DFT results

Task: estimate the r²SCAN result for paraelectric LiNbO3 (R-3c).
Answer: theoretical smallest direct gap 2.957 eV
In the lab, LiNbO3 (R3c) shows a smallest direct gap of 4.12 eV (optical absorption).

Task: estimate the GGA-PBEsol result for NaAgBr2 (P4/mmm).
Answer: bulk modulus 36 GPa

Q: What does r²SCAN give for RuB2-type OsB2?
A: The theoretical band gap is 0.00 eV.
Experiment gives it a band gap of 0 eV (orthorhombic, metallic, no gap).

Q: What does PET-OMat-S (machine-learned potential) give for Sr2CuS3 (P-6, No. 174)?
A: The formation energy is -1.11 eV/atom.

Task: estimate the GGA-PBEsol result for CaSc2ZrO6 (R32, No. 155).
Answer: volume 12.2 Å³/atom

Task: estimate the GGA-PBE result for B2 LiPd.
Answer: volume 13.4 Å³/atom
Experimentally, it has a volume of 13.19 Å³/atom (diffraction).

Q: What does PET-OMat-S (machine-learned potential) give for LiNa2CuS2 (P-6m2, No. 187)?
A: The formation energy is -0.91 eV/atom.

Task: estimate the SCAN result for Ir4Pd4GeSi7 (Pm, No. 6) (+1.5% shear strain between [010] and [001]).
Answer: density of states within about 0.4 eV of the Fermi level 0.215 states/eV per atom

Q: What does SevenNet-0 (machine-learned potential) give for In5AlN3As3 (Cm)?
A: The volume is 20.7 Å³/atom.

Q: What does SevenNet-l3i5 (machine-learned potential) give for LiScVS4 (P2/m, No. 10) (remark: without LO-TO splitting)?
A: The highest zone-center phonon frequency is 348 cm-1.

Q: What does r2SCAN+rVV10 give for Zr2TiMoTe8 (P2/m, No. 10)?
A: The theoretical band gap is 0.00 eV.

Task: estimate the GGA-PBEsol result for YSc2In3N6 (C2/m, No. 12) (-0.8% uniaxial strain along [010]) (remark: doubtful: the gap is so narrow that the bands may be inverted).
Answer: hole mass (harmonic mean over directions) 0.525 m_e

Task: estimate the DFT-LDA result for Pb2SeTe (R-3m).
Answer: theoretical band gap 0.40 eV
Experiment gives PbSe0.5Te0.5 (alloy, Fm-3m) a band gap of 0.3 eV (300 K, optical gap).

Task: estimate the GGA-PBE result for HfTi4N5 (R-3m, No. 166) (-2% biaxial strain in the (0001) plane).
Answer: theoretical band gap 0.00 eV

Task: estimate the GGA-PBEsol result for K2CaC2O6 (R-3m) (-3% biaxial strain in the (10-10) plane, other dimensions held) (remark: without LO-TO splitting).
Answer: highest zone-center phonon frequency 1447 cm-1
In experiments on unstrained K2CaC2O6 (R-3m), the highest zone-centre phonon is 1401 cm⁻¹ (Raman spectroscopy).

Task: estimate the r²SCAN result for RhCu2Al3 (Fmm2, No. 42).
Answer: volume 13.7 Å³/atom

Task: estimate the PET-OMat-S (machine-learned potential) result for Al3B5Sb8 (Imm2, No. 44) (remark: doubtful: it includes the strain energy of another functional's geometry).
Answer: formation energy 0.59 eV/atom

Q: What does MACE-MPA-0 (machine-learned potential) give for LaTiSc2O6 (I-42m, No. 121)?
A: The formation energy is -3.24 eV/atom.

Task: estimate the PBE+D3(BJ) result for NbPI (P-6m2) (+0.5% biaxial strain in the (0001) plane).
Answer: strain normal to the (0001) plane -0.344 %

Q: What does PET-MAD-S 1.6+D3(BJ) (machine-learned potential) give for chloromagnesite (MgCl2)?
A: The bulk modulus is 23 GPa.

Task: estimate the GGA-PBE result for ZrMn2 (Fd-3m, No. 227) (on the lattice of ZrZn2).
Answer: net magnetic moment 0.75 μB/atom

Task: estimate the GGA-PBE result for Ge7C (P3m1, No. 156).
Answer: formation energy 0.34 eV/atom

Task: estimate the revPBE result for SnGe7Si4 (Cm, No. 8) (remark: doubtful: it includes the strain energy of another functional's geometry).
Answer: formation energy 0.08 eV/atom

Q: What does GGA-PBEsol give for NaLaTi2Se6 (P4/mmm, No. 123)?
A: The density is 5.067 g/cm³, the mean distance to the nearest neighbour is 2.652 Å, the lattice constant a is 4.941 Å, the lattice constant c is 9.818 Å and the mean distance from the Se site to its 2 nearest neighbours is 2.475 Å.

Task: estimate the PET-OMat-S (machine-learned potential) result for Cu2InAlS4 (I-4, No. 82) (+1% biaxial strain in the (001) plane).
Answer: volume 20.3 Å³/atom

Q: What does r2SCAN+D3(BJ) give for MoReSe4 (P-6m2, No. 187)?
A: The lattice constant a is 3.337 Å, the lattice constant c is 12.75 Å, the density is 8.076 g/cm³, the mean distance to the nearest neighbour is 2.519 Å, the shortest distance from Mo to its first shell of neighbours is 2.535 Å and the longest distance from Mo to its first shell of neighbours is 2.535 Å.

Q: What does r²SCAN give for NiS (P6_3/mmc, No. 194) (on the lattice of NiSe)?
A: The mean distance to the nearest neighbour is 2.485 Å and the mean distance from the S site to its 6 nearest neighbours is 2.485 Å.

Q: What does rev-vdW-DF2 give for Pb2BiNbO6 (Pmm2, No. 25) (at 4 GPa)?
A: The volume is 15.9 Å³/atom.

Q: What does r²SCAN give for rutile MgF2 (P4_2/mnm, No. 136) (-1.5% biaxial strain in the (001) plane)?
A: The theoretical band gap is 7.90 eV.
When unstrained MgF2 (P42/mnm) is measured, the band gap is 12.2 eV.

Q: What does LDA (VWN) give for TiRu (Pm-3m, No. 221) (on the lattice of TiFe)?
A: The density of states within about 0.2 eV of the Fermi level is 0.268 states/eV per atom and the mean Fermi velocity is 7.613 10⁵ m/s.

Task: estimate the GGA-PBEsol result for Na6SnWO8 (P2, No. 3) (-1.2% biaxial strain in the (001) plane).
Answer: volume 12.0 Å³/atom

Task: estimate the AM05 result for α-W.
Answer: volume 15.7 Å³/atom
Measurements on it find a volume of 15.85 Å³/atom (diffraction).